DFT results

At the HSE06+D3 level, orthorhombic ordered CdTe$_{0.25}$Se$_{0.75}$ (Pmm2) shows a theoretical min. direct gap of 1.35 eV, a bandgap calculated with spin–orbit coupling (SOC) of 1.21 eV, a density of 5.82 g/cm^3 and an energy relative to the most stable decomposition products of 9 meV per atom. When CdS (F-43m) is measured, the band gap is 2.4 eV (zincblende, 300 K, direct) and the density is 4.82 g/cm³ (cubic). At the r2SCANh level, zinc-blende cadmium sulphide (F$\bar{4}$3m) shows a theoretical min. direct gap of 2.13 eV, a density of 4.74 g/cm^3 and an energy relative to the most stable decomposition products of -431 meV per atom. At the HSE06 level, MnTe8S6O29(SO3) (P1) shows a theoretical min. direct gap of 2.04 eV. According to HSE06, monoclinic IrSSn$_{3}$ (C2/c) has a theoretical min. direct gap of 0.51 eV and a bandgap calculated with spin–orbit coupling (SOC) of 0.52 eV. According to HSE06, hexagonal RbMgF3 (P63/mmc) has a theoretical min. direct gap of 9.33 eV. According to HSE06, Ruddlesden-Popper barium orthostannate (I4/mmm) has a theoretical min. direct gap of 4.80 eV. At the HSE06 level, orthorhombic Li$_{2}$S$_{4}$SiZn (Pna2$_{1}$) shows a theoretical min. direct gap of 4.70 eV. At the HSE06 level, tetragonal CsNaS (P4/nmm) shows a theoretical min. direct gap of 3.60 eV and a bandgap calculated with spin–orbit coupling (SOC) of 3.45 eV. Measurements on TiS3 (P21/m) find a band gap of 0.9 eV (77 K, photocurrent spectroscopy). According to HSE06, TiS3 (P21/m) has a theoretical min. direct gap of 1.12 eV. According to HSE06+D3, rhombohedral BiDySe$_{3}$ (R3m) (remark: 4f levels left out) has a theoretical min. direct gap of 1.43 eV. According to HSE06, orthorhombic AsCuGeSe (Pmn2$_{1}$) has a theoretical min. direct gap of 0.35 eV, a density of 5.48 g/cm^3 and an energy relative to the most stable decomposition products of -23 meV per atom. According to r²SCAN, CuCd2GaSeS3 (Cm) has a theoretical min. direct gap of 0.88 eV. According to HSE06, tetragonal AsNaZn (P4/nmm) has a theoretical min. direct gap of 1.30 eV. At the HSE06 level, orthorhombic AsLaTe (Pnma) shows a theoretical min. direct gap of 0.49 eV, a bandgap calculated with spin–orbit coupling (SOC) of 0.40 eV, a density of 6.65 g/cm^3 and an energy relative to the most stable decomposition products of -51 meV per atom. According to HSE06, Na3LiTeO5 (P-1) has a theoretical min. direct gap of 4.45 eV. At the LDA level, tetragonal FeIn$_{3}$ (P4$_{2}$/mnm) shows a theoretical min. direct gap of 0.31 eV.